DFT results

1. InGaPAs (Cm): GGA-PBEsol density 5.036 g/cm³, mean distance to the nearest neighbour 2.432 Å, lattice constant a 13.51 Å, lattice constant b 4.072 Å, lattice constant c 11.56 Å, β of the conventional cell 115.4 °
2. AlCu2InS4 (I-4): GGA-PBEsol density 4.275 g/cm³, mean distance to the nearest neighbour 2.299 Å, lattice constant a 5.360 Å, lattice constant c 10.74 Å, mean distance from the S site to its 4 nearest neighbours 2.325 Å
3. Au3PdTh2 (P-6m2): r²SCAN density 14.32 g/cm³, mean distance to the nearest neighbour 2.892 Å, lattice constant a 4.722 Å, lattice constant c 6.976 Å, mean distance from the Pd site to its 3 nearest neighbours 2.726 Å
4. Al2O5Si (C2/c): GGA-PBEsol density 3.955 g/cm³, mean distance to the nearest neighbour 1.785 Å, lattice constant a 9.436 Å, lattice constant b 4.685 Å, lattice constant c 6.639 Å, β of the conventional cell 112.0 °; vs experiment: Al2O5Si (andalusite, Pnnm): density = 3.2 g/cm³ (approximate)
5. O2Sr3Te (P-3m1): GGA-PBEsol density 5.274 g/cm³, mean distance to the nearest neighbour 2.743 Å, lattice constant a 3.923 Å, lattice constant c 9.982 Å, mean distance from the Te site to its 6 nearest neighbours 3.151 Å
6. AlAsInSb (P3m1): GGA-PBEsol density 4.932 g/cm³, mean distance to the nearest neighbour 2.558 Å, lattice constant a 4.313 Å, lattice constant c 7.075 Å, mean distance from the In site to its 4 nearest neighbours 2.685 Å
7. ordered In0.5Al0.5O (I4mm), at p = 8 GPa: r²SCAN+D3(BJ) density 5.154 g/cm³, mean distance to the nearest neighbour 1.943 Å, mean distance from the In site to its 4 nearest neighbours 2.192 Å
8. GeO8Ti3 (C222): GGA-PBEsol density 4.253 g/cm³, mean distance to the nearest neighbour 1.908 Å, lattice constant a 5.293 Å, lattice constant b 9.596 Å, lattice constant c 5.292 Å, mean distance from the Ge site to its 6 nearest neighbours 1.899 Å
9. ordered In0.5Al0.5N (R3m): GGA-PBE density 5.311 g/cm³, mean distance to the nearest neighbour 1.987 Å, lattice constant a 3.332 Å, lattice constant c 33.13 Å, mean distance from the Al site to its 4 nearest neighbours 1.977 Å
10. VPtSi (F-43m): GGA-PBEsol density 9.479 g/cm³, mean distance to the nearest neighbour 2.498 Å, lattice constant a 5.770 Å, mean distance from the Pt site to its 8 nearest neighbours 2.498 Å
11. AsNbO4 (Cmmm): LDA density 5.545 g/cm³, mean distance to the nearest neighbour 1.987 Å, lattice constant a 6.653 Å, lattice constant b 6.772 Å, lattice constant c 3.082 Å, mean distance from the As site to its 6 nearest neighbours 2.079 Å
12. BInNP (P3m1): r²SCAN density 5.100 g/cm³, mean distance to the nearest neighbour 1.821 Å, lattice constant a 3.359 Å, lattice constant c 5.686 Å, mean distance from the P site to its 3 nearest neighbours 2.069 Å
13. Zr3Mo2Si3 (P63/mcm): r²SCAN density 6.715 g/cm³, mean distance to the nearest neighbour 2.680 Å, lattice constant a 7.729 Å, lattice constant c 5.257 Å, mean distance from the Mo site to its 8 nearest neighbours 2.686 Å
14. BaO6SnSrTi (F-43m): GGA-PBEsol density 6.248 g/cm³, mean distance to the nearest neighbour 2.144 Å, lattice constant a 8.032 Å, mean distance from the Sn site to its 6 nearest neighbours 2.059 Å
15. HgZn2O3 (C2): GGA-PBE density 7.398 g/cm³, mean distance to the nearest neighbour 2.052 Å, lattice constant a 10.91 Å, lattice constant b 4.819 Å, lattice constant c 6.864 Å, β of the conventional cell 109.3 °
16. MoO4Ta (P-421m): GGA-PBEsol density 8.346 g/cm³, mean distance to the nearest neighbour 1.986 Å, lattice constant a 4.899 Å, lattice constant c 5.653 Å, mean distance from the Mo site to its 6 nearest neighbours 2.011 Å
17. Fe3Zn4 (C2/m): GGA-PBEsol density 8.314 g/cm³, mean distance to the nearest neighbour 2.552 Å, lattice constant a 8.262 Å, lattice constant b 3.593 Å, lattice constant c 5.847 Å, β of the conventional cell 99.12 °
18. ClGaSb (P-3m1): PBE+D3(BJ) density 5.121 g/cm³, mean distance to the nearest neighbour 2.774 Å, lattice constant a 4.110 Å, lattice constant c 10.06 Å, mean distance from the Cl site to its 3 nearest neighbours 2.895 Å
19. AlN (P63/mmc): rev-vdW-DF2 density 2.204 g/cm³, mean distance to the nearest neighbour 1.807 Å, lattice constant a 3.131 Å, lattice constant c 7.278 Å, mean distance from the Al site to its 3 nearest neighbours 1.807 Å; vs experiment: AlN (P63mc): density = 3.3 g/cm³ (ceramic, AlN > 97%); AlN (graphite-like (g-AlN), P63/mmc): a = 3.08 Å (film, few-monolayer epitaxial layer on nitrided Si(111))
20. Al2BiO8Ta (P2): r²SCAN density 7.584 g/cm³, mean distance to the nearest neighbour 1.906 Å, lattice constant a 4.598 Å, lattice constant b 5.513 Å, lattice constant c 4.945 Å, β of the conventional cell 92.63 °
21. Se2Te2TiW (P3m1): rev-vdW-DF2 density 7.550 g/cm³, mean distance to the nearest neighbour 2.624 Å, lattice constant a 3.492 Å, lattice constant c 13.43 Å, mean distance from the Ti site to its 6 nearest neighbours 2.663 Å
22. MoNb2O8V (Cmm2): GGA-PBEsol (remark: not the ground state) density 5.799 g/cm³, mean distance to the nearest neighbour 1.967 Å, lattice constant a 6.714 Å, lattice constant b 6.793 Å, lattice constant c 5.785 Å, mean distance from the Mo site to its 6 nearest neighbours 2.010 Å
23. MgO2Sn (P4mm): PBE+D3(BJ) density 4.250 g/cm³, mean distance to the nearest neighbour 2.055 Å, lattice constant a 3.865 Å, mean distance from the Mg site to its 4 nearest neighbours 2.001 Å
24. NbS3TeW (P3m1): PBE+D3(BJ) density 7.114 g/cm³, mean distance to the nearest neighbour 2.491 Å, lattice constant a 3.315 Å, lattice constant c 12.28 Å, mean distance from the W site to its 3 nearest neighbours 2.409 Å
25. La2SbO2 (I4/mmm): GGA-PBEsol density 6.446 g/cm³, mean distance to the nearest neighbour 2.599 Å, lattice constant a 4.005 Å, lattice constant c 13.86 Å, mean distance from the Sb site to its 20 nearest neighbours 3.847 Å; vs experiment: a = 4.067, c = 13.705 Å (anti-ThCr2Si2 type tetragonal, powder)
26. SrPbCl4 (P4/nmm): r²SCAN+D3(BJ) density 4.460 g/cm³, mean distance to the nearest neighbour 2.823 Å, lattice constant a 5.422 Å, lattice constant c 11.06 Å, mean distance from the Cl site to its first shell of neighbours 3.264 Å
27. rocksalt GaN (Fm-3m): PBE+D3(BJ) density 7.301 g/cm³, mean distance to the nearest neighbour 2.120 Å, lattice constant a 4.239 Å, shortest distance from Ga to another atom 2.120 Å; vs experiment: GaN (wurtzite, P63mc): density = 6.15 g/cm³ (300 K)
28. spinel O4Rh2Zn, (001) biaxial strain, ε = +2%: GGA-PBE density 6.846 g/cm³, mean distance to the nearest neighbour 2.053 Å, shortest distance from Rh to its first shell of neighbours 2.063 Å, longest distance from Rh to its first shell of neighbours 2.078 Å, strain normal to the (001) plane -2.290 %
29. LaLuO3 (P63/mmc), at p = 4 GPa: GGA-PBEsol density 7.801 g/cm³, mean distance to the nearest neighbour 2.194 Å, shortest distance from Lu to another atom 2.135 Å
30. α-CsI3Pb: r²SCAN density 4.677 g/cm³, mean distance to the nearest neighbour 3.437 Å, lattice constant a 6.349 Å, mean distance from the I site to its 2 nearest neighbours 3.174 Å; vs experiment: a = 6.289 Å (cubic perovskite)
31. L10 FePd (P4/mmm), ↑↓↑↓ spin stacking of (110) planes: GGA-PBEsol density 10.15 g/cm³, mean distance to the nearest neighbour 2.623 Å
32. GeSiTa (I4mm): GGA-PBE density 9.973 g/cm³, mean distance to the nearest neighbour 2.735 Å, lattice constant a 3.345 Å, lattice constant c 8.381 Å, mean distance from the Ta site to its 10 nearest neighbours 2.755 Å